DFT results

Q: What does r2SCAN+rVV10 give for ordered Mg0.25Hg0.75S0.5Te0.5 (R3m, no. 160)?
A: The volume is 29.6 Å³/atom.

Q: What does PBEsol give for intermetallic Ru2Pt (P-62m, no. 189)?
A: The volume is 13.9 Å³/atom.

Task: estimate the CAM-B3LYP result for the rubidium lithium antimonide RbLi2Sb (Amm2, no. 38).
Answer: volume 30.7 Å³/atom

Task: estimate the rev-vdW-DF2 result for the strontium palladium gold silicide SrPdAuSi2 (I-4m2, no. 119) (-2.4% uniaxial strain along [110]).
Answer: volume 19.0 Å³/atom

Q: What does vdW-DF3-opt2 give for ordered Mg0.5Hg0.5SnAs2 (I-4, no. 82)?
A: The volume is 28.6 Å³/atom.

Q: What does PET-OMAD-S (machine-learned potential) give for ZrOSe (P4/nmm, no. 129)?
A: The volume is 14.6 Å³/atom.

Q: What does r2SCAN give for ZrHf3CN3 (Pmm2, no. 25)?
A: The volume is 11.9 Å³/atom.

Q: What does MS-PBEl give for cubic magnesium peroxide (-1% biaxial strain in the (001) plane)?
A: The volume is 9.6 Å³/atom.

Q: What does SCAN+rVV10 give for Ti3Ag (P63/mmc)?
A: The volume is 16.7 Å³/atom.
When Ti3Ag (P4/mmm) is measured, the volume is 17.31 Å³/atom (diffraction).

Q: What does MACE-MPA-0 (machine-learned potential) give for the sodium titanium chromium telluride Na2TiCrTe4 (P2/m, no. 10)?
A: The volume is 27.2 Å³/atom.

Task: estimate the MACE-MPA-0 (machine-learned potential) result for Si7C (Amm2, no. 38) (-3% biaxial strain in the (010) plane).
Answer: volume 17.0 Å³/atom

Q: What does r2SCAN give for Ag (Fm-3m)?
A: The volume is 17.3 Å³/atom.
Experiment gives Ag (Fm-3m) a volume of 16.87 Å³/atom (diffraction).

Task: estimate the PET-MAD-S 1.6+D3(BJ) (machine-learned potential) result for K2S2O5 (P2_1/m, no. 11) (-1.5% biaxial strain in the (001) plane).
Answer: volume 16.7 Å³/atom
Experiment gives unstrained K2S2O5 (P21/m) a volume of 17.50 Å³/atom (diffraction).

Task: estimate the PBEsol result for the indium aluminum nitride InAl2N3 (Imm2, no. 44).
Answer: volume 11.9 Å³/atom

Q: What does r2SCAN give for MgTiCu2 (P4/mmm)?
A: The volume is 14.9 Å³/atom.

Q: What does PBEsol give for intermetallic Zr4Al (I4/m, no. 87)?
A: The volume is 20.9 Å³/atom.

Task: estimate the LDA result for PdPtIn2 (Fm-3m).
Answer: volume 16.9 Å³/atom

Task: estimate the Stillinger-Weber (force field) result for ZnCd4S2Se3 (R3m) (+2% biaxial strain in the (0001) plane).
Answer: volume 26.1 Å³/atom

Q: What does r2SCAN give for Ba2SeS2 (Cmc2_1, no. 36)?
A: The volume is 30.6 Å³/atom.

Task: estimate the r2SCAN result for beta-Sn (I41/amd).
Answer: volume 27.6 Å³/atom
As measured, it has a volume of 27.06 Å³/atom (298 K, diffraction).

Task: estimate the HSE06 result for tetragonal yttrium disilicide (+1% biaxial strain in the (001) plane).
Answer: volume 19.2 Å³/atom
As measured, unstrained YSi2 (P6/mmm) has a volume of 17.71 Å³/atom (diffraction).

Q: What does MS-B86bl give for Ru2PtAl3 (Cmmm) (at 3 GPa)?
A: The volume is 13.3 Å³/atom.

Q: What does PBEsol give for the calcium gold nitride Ca2AuN (R3m, no. 160)?
A: The volume is 19.5 Å³/atom.
Experiment gives Ca2AuN (Cmcm) a volume of 19.89 Å³/atom (diffraction).

Task: estimate the BEEF-vdW result for Na2CdPbO4 (I-42m).
Answer: volume 17.5 Å³/atom